Crystal, Space group, Case, Functional, Remark, Result, lab value
In3AlSbAs3, R3m, -, HSE06 hybrid DFT, -, theoretical smallest direct gap 0.527 eV; hole mass (harmonic mean over directions) 0.099 m_e, -
Kr, Pm-3n, at 3 GPa, DFT-LDA, without LO-TO splitting, highest zone-center phonon frequency 163 cm-1, -
ZnCd2HgSe4, Pmm2, -, DFT-LDA, -, theoretical band gap 0.00 eV, -
PtSiS, Pca21, at 15 GPa, r²SCAN0, -, theoretical band gap 3.04 eV, -
Sr2PbO4-type Cd2SnO4, -, -, DD-RSH-CAM, -, theoretical band gap 3.08 eV, -
HfZn2Si, P4/mmm, -, GGA-PBEsol, -, phonon-limited resistivity at 300 K 11.6 μΩ cm, -
Ni5Pd, R32, -, r2SCAN meta-GGA, -, lowest optical phonon at the zone centre (negative if imaginary) 58.10 cm⁻¹, -
CaSnAs2O8, C2/m, -, HSE06 hybrid DFT, -, mean distance from the As site to its 4 nearest neighbours 1.684 Å, -
lithium niobite (LiNbO2), -, "(10-10) biaxial strain, ε = +2%", HISS, -, volume 9.7 Å³/atom, unstrained LiNbO2 (P63/mmc): volume 9.66 Å³/atom (diffraction)
Ca2LuS3, P-3m1, -, WC, -, density of states within about 0.2 eV of the Fermi level 0.206 states/eV per atom, -
Ta6TiVCo4, Amm2, -, r²SCAN-L, -, volume 15.0 Å³/atom, -
NaLi5H4At2, C222, -, GGA-PBEsol, -, volume 15.5 Å³/atom, -
Ir2PdGa, P4/mmm, -, GGA-PBEsol, doubtful: the cell is unstable against strain in DFT, elastic constant C11 453.4 GPa; elastic constant C12 89.97 GPa; elastic constant C13 241.7 GPa; elastic constant C33 328.3 GPa; elastic constant C44 169.6 GPa, -
HfZr2Ni, P4/mmm, -, GGA-PBEsol, -, density of states within about 0.2 eV of the Fermi level 0.850 states/eV per atom; mean Fermi velocity 3.266 10⁵ m/s; shear modulus (Hill average) 50.75 GPa; Young's modulus (Hill average) 134.0 GPa; elastic constant C11 208.3 GPa; elastic constant C12 75.53 GPa, -
TaMn4Ru, F-43m, -, HSE06 hybrid DFT, -, bulk modulus 286 GPa, -
Nb4C3N, Cmmm, -, r2SCAN meta-GGA, -, volume 11.2 Å³/atom, -
CaGeO3, Cmcm, -, AM05, -, theoretical smallest direct gap 2.798 eV, -
SnSi5C6, Pmm2, -, GGA-PBEsol, -, lowest optical phonon at the zone centre (negative if imaginary) 136.6 cm⁻¹, -
LiZn2ScSe4, I-42m, keeping the LiZn2GaSe4 lattice, HSE06 hybrid DFT, -, lowest optical phonon at the zone centre (negative if imaginary) 65.54 cm⁻¹, -
BaYF5, P4/mmm, -, HSE06 hybrid DFT, -, theoretical smallest direct gap 8.793 eV, -
ErLuV2O8, I-4, -, GGA-PBEsol, -, largest spin moment on one atom 2.884 μB, -
Rb2TeBr4, I4/mmm, -, HSE06 hybrid DFT, without LO-TO splitting, highest zone-center phonon frequency 160 cm-1, -
BeS, P42/mnm, -, GW (G₀W₀@r²SCAN), -, theoretical smallest direct gap 5.646 eV, -
MgZn2Sc2O6, R3m, keeping the MgZn2In2O6 lattice, HISS, -, theoretical smallest direct gap 4.878 eV, -